Simulation summary

## L12 TiPd3 in Pm-3m, +0.8% uniaxial strain along [001]
DFT-PBEsol results
volume: 14.5 Å³/atom
experiment: unstrained TiPd3 (Pm-3m): volume 13.94 Å³/atom (diffraction)

## zincblende zinc monosulfide, -2% biaxial strain in the (001) plane
DFT-PBEsol results
density: 4.295 g/cm³
mean distance to the nearest neighbour: 2.305 Å
shortest distance from Zn to its first shell of neighbours: 2.305 Å
longest distance from Zn to its first shell of neighbours: 2.305 Å
experiment: unstrained ZnS (cubic, F-43m): density 4.079 g/cm³ (single crystal, 302 K)

## rhombohedral cadmium metatitanate
DFT-PBE results
volume: 12.2 Å³/atom
experiment: volume 11.85 Å³/atom (diffraction)

## CuAl3 in Pm-3m
PET-OMAD-S (machine-learned potential) results
bulk modulus: 85 GPa

## rocksalt titanium(IV) carbide, -0.8% biaxial strain in the (110) plane
PET-OMAD-S (machine-learned potential) results
energy relative to the unstrained cell: 2.028 meV/atom
mean in-plane stress, positive in tension: -4.131 GPa

## HfN in P63/mmc
DFT-PBE results
volume: 11.7 Å³/atom
experiment: HfN (Fm-3m): volume 11.53 Å³/atom (diffraction)

## cubic diamond (carbon), -2% biaxial strain in the (001) plane
PET-MAD-S 1.6 (machine-learned potential) results
energy relative to the unstrained cell: 16.29 meV/atom
mean in-plane stress, positive in tension: -23.94 GPa

## zinc germanium dinitride in R-3m
PET-MAD-S 1.6+D3(BJ) (machine-learned potential) results
formation energy: 0.01 eV/atom

## AlSb in F-43m, +3% biaxial strain in the (001) plane
DFT-PBEsol results
longitudinal speed of sound in a polycrystal: 4.537 km/s
transverse speed of sound in a polycrystal: 2.624 km/s
elastic Debye temperature: 279.1 K
experiment: unstrained AlSb (F-43m): longitudinal speed of sound 4.85 km/s (298 K), transverse speed of sound 2.84 km/s; unstrained AlSb (zincblende, F-43m): Debye temperature 295.4 K (from elastic constants, referred to 0 K)

## TiTaCu2 in Fm-3m
WC results
density of states within about 0.2 eV of the Fermi level: 1.145 states/eV per atom
mean Fermi velocity: 2.082 10⁵ m/s

## NaP3 in R-3m
DFT (LDA) results
lowest optical phonon at the zone centre (negative if imaginary): -44.98 cm⁻¹

## BaHgO2 in R-3m
DFT (r2SCAN) results
volume: 23.9 Å³/atom
experiment: BaHgO2 (P6322): volume 20.59 Å³/atom (diffraction)